ordered Mg0.2Hg0.4Zn0.4Te in C222; AK13; calculated band gap: 1.16 eV
Pd2Si in P6_3/mmc, 20 GPa; r²SCAN; calculated band gap: 0.00 eV; vs experiment: Pd2Si (P-62m) at ambient pressure: band gap 0 eV (a metal, no gap)
InAl3BAs5 in R3m, +1.5% shear, axes [11-20] and [1-100]; GGA-PBEsol; calculated band gap: 0.00 eV
Al3Sb2As in Cmcm; r²SCAN; calculated band gap: 0.00 eV
Ni4Cu3In3 in P2/m; GGA-PBEsol; calculated band gap: 0.00 eV
InGa3Al3As7 in R3m, in the unit cell of InGa3Al3P7; LDA; calculated band gap: 0.74 eV
Na2AuCoO4 in Pm, (100) plane strained biaxially by +2%, remaining dimensions unchanged; HSE; calculated band gap: 3.56 eV
Sb3Se4 in R-3m; HSE12; calculated band gap: 0.00 eV
NbHf2Se2Te4 in P3m1, on the lattice of NbMo2Se2Te4; GGA-PBEsol; calculated band gap: 0.00 eV
K2LiAg3V2O8 in P-4; mBJ; calculated band gap: 2.31 eV
Ca2AsI in P3m1; AM05; calculated band gap: 1.91 eV
PbSb2O6 in P-31m; HSE; calculated band gap: 3.37 eV; vs experiment: band gap 3.54 eV (powder, UV-vis diffuse reflectance)
C10H4F3NO2S in P2_1/c, 8 GPa; HSE06+D3(BJ); calculated band gap: 3.62 eV
Ti3C2O in C2/m; HSE12s; calculated band gap: 0.00 eV
ordered Hf0.5Ti0.5VGe in Cmmm; r²SCAN; calculated band gap: 0.00 eV
RbK4AuAs2 in R-3m; r2SCAN0; calculated band gap: 2.24 eV
SiO2 in P1, uniaxial strain ε = +2% along [100]; HSE; calculated band gap: 7.53 eV; vs experiment: unstrained SiO2 (phase not stated): band gap 9.0 eV (300 K)
Sn2Si5C in I-4, +3.6% biaxial strain in the (001) plane, other dimensions held; PBE0; calculated band gap: 1.26 eV
ordered KAl0.5Ga0.5Se2 in P1; r²SCAN; calculated band gap: 3.04 eV
Ruddlesden-Popper Ba2SnO4, 3 GPa; TASK; calculated band gap: 4.47 eV
Nb3VO8 in Pmmm, uniaxial strain ε = -2.4% along [100]; GGA-PBEsol; calculated band gap: 0.00 eV
InPSTe2 in Imm2, 1 GPa; HSE; calculated band gap: 0.00 eV
Ge5Se7 in C2/m, +1% uniaxial strain along [100]; GGA-PBEsol; calculated band gap: 0.00 eV
Al2GaP2As in Imm2; WC; calculated band gap: 1.37 eV
CaVCrB6 in Imm2; PBEsol+DMFT; calculated band gap: 0.00 eV
GdPd2Si2 in I4/mmm, uniaxial strain ε = -3% along [001]; HSE; calculated band gap: 0.00 eV
Sc2SiSe in R-3m, uniaxial strain ε = -1.5% along [11-20]; HSE; calculated band gap: 0.00 eV
LaGaO3 in Pm-3m; DD-r2SCANH; calculated band gap: 5.35 eV; vs experiment: LaGaO3 (orthorhombic perovskite, Pnma): band gap 4.4 eV
InB2N3 in P6_3/m; r²SCAN; calculated band gap: 2.49 eV
ordered Ga0.2Al0.8P0.4Sb0.5As0.1 in C2, -1% equibiaxial strain in (001); M06; calculated band gap: 1.92 eV
La2MnZnAs2Se2 in P-4m2; HSE (remark: not the ground state); calculated band gap: 0.00 eV
ordered SnZnTe0.75Se1.25 in Cm; HSE; calculated band gap: 0.00 eV